DFT (PBEsol) gives 4H-ZnS [P6₃mc] (uniaxial strain ∥ [0001]: +1.6%) a volume per atom of 19.4 A^3/atom. Experimentally, unstrained ZnS (4-layer polytype, P63mc) has a volume of 19.81 Å³/atom (diffraction).

r2SCAN-L predicts that Nb₂WAl [Fm3̄m] has a volume per atom of 16.9 A^3/atom.